First-principles data

WNi3 [Pm-3m, no. 221] by EAM (force field) → atomic volume 11.7 Å3/atom
CdHgZnSe3 [Cm] by Hartree-Fock → energy of mixing ΔE_mix (reference states: Hg2ZnSe3 and Cd2ZnSe3, both in space group P3m1) 0.097 meV/atom
AgZnInS3 [Cm, no. 8] by DFT (PBEsol) → formation energy -0.55 eV atom⁻¹
BeCdO2 [I-42d, no. 122], under 12 GPa by MS-PBEl → theoretical direct band gap 1.941 eV
post-perovskite MgGeO3 [Cmcm, no. 63] by MACE-MPA-0+D3(BJ) (machine-learned potential) → atomic volume 9.2 Å3/atom [observed: MgGeO3 (C2/c): volume = 10.88 Å³/atom (293 K, diffraction)]
Pb5Si2C [Cmm2, no. 35] by optB88-vdW → D(E) averaged from about 0.2 eV below to about 0.2 eV above EF 0.495 states/eV per atom
RhNi2Sn [P4/mmm, no. 123] by hybrid DFT (HSE06) → theoretical Eg 0.00 eV
PbSnSSe [R3m] by SevenNet-0 (machine-learned potential) (remark: without LO-TO splitting) → highest phonon wavenumber at q = 0 (without LO–TO splitting) 177 cm^-1
Ag2AlGaS3Te [P1] by DFT (r2SCAN) → avg. distance from Ga to its 3 NNs 2.304 angstrom
LaSc3O6 [R3] by DD-r2SCANH → theoretical direct band gap 6.984 eV
ZnIn2ZrN4 [I-4] by DFT (PBEsol) → CBM effective mass 0.40 m_e
Ag2ZnGeS4 [Pc, no. 7] by DFT (r2SCAN) (remark: without LO-TO splitting) → highest phonon wavenumber at q = 0 (without LO–TO splitting) 386 cm^-1
GaAl2N3 [P31m, no. 157] by DFT (PBEsol) (remark: without LO-TO splitting) → highest phonon wavenumber at q = 0 (without LO–TO splitting) 711 cm^-1
D03 Mg3Nd by PBEsol+SOC → theoretical Eg 0.00 eV
Ti2Ru3Al [P4/mmm, no. 123], biaxially strained by +3.6% in the (001) plane by DFT (PBEsol) → wavenumber of the lowest-lying optical phonon at the Brillouin zone centre (negative if imaginary) 102.3 cm^-1
WTi3SSe7 [P3m1], on the lattice of WMo3SSe7 by HSE06+D3(BJ) (remark: doubtful) → theoretical direct band gap 0.907 eV
Sc2AlN3 [P-3m1, no. 164], biaxially strained by -1.5% in the (0001) plane by PBEsol on HSE06 bands + spin-orbit coupling → electron mobility averaged over all directions at room temperature 737.7 cm²/(V s), average in-plane electron mobility at room temperature (strain plane) 752.3 cm²/(V s), μn (300 K, normal to strain plane) 708.4 cm²/(V s), directionally averaged hole mobility at room temperature 416.0 cm²/(V s), 300 K average hole mobility in the plane of the applied strain 282.7 cm²/(V s), μh,⊥ (⊥ to strained plane, T = 300 K) 682.6 cm²/(V s)
TiV2Ir [P42/mmc, no. 131] by DFT (r2SCAN) → formation energy -0.57 eV atom⁻¹
Ba2PdSe [R-3m] by DFT (r2SCAN) → wavenumber of the lowest-lying optical phonon at the Brillouin zone centre (negative if imaginary) 65.09 cm^-1, average κL at room temperature 3.052 W/mK, κ_lat ⊥ c at room temperature 2.921 W/mK, lattice thermal conductivity in the c direction at room temperature 3.316 W/mK, direction-averaged lattice contribution to the thermal conductivity at room temperature with every element isotopically pure 3.117 W/mK
ordered SrRu2GeAs0.5P0.5 [Amm2, no. 38], biaxially strained by -1% in the (100) plane by DFT (r2SCAN) (remark: without LO-TO splitting) → highest phonon wavenumber at q = 0 (without LO–TO splitting) 384 cm^-1
D019 Fe3Ga [P63/mmc] by PBEsol+SOC → D(E) averaged from about 0.2 eV below to about 0.2 eV above EF 0.764 states/eV per atom, maximum local spin moment 2.142 μ_B, largest absolute orbital contribution to an atom's magnetic moment 0.050 μ_B [observed: Fe3Ga (Fm-3m): ordered moment = 1.5 μB (for Fe, 298 K, site A)]
chalcopyrite CuGaS2 [I-42d, no. 122], uniaxial strain ∥ [110]: -3%, transverse dimensions constant by GLLB-SC → theoretical direct band gap 2.352 eV [observed: unstrained CuGaS2 (I-42d): band gap = 2.35 eV (powder, 295 K, diffuse reflectance)]
Ba2PtAgN [P4/mmm, no. 123] by DFT (PBEsol) (remark: without LO-TO splitting) → highest phonon wavenumber at q = 0 (without LO–TO splitting) 812 cm^-1
Pb4CdSTe4 [R-3m, no. 166], under 4 GPa by CAM-B3LYP → theoretical direct band gap 3.161 eV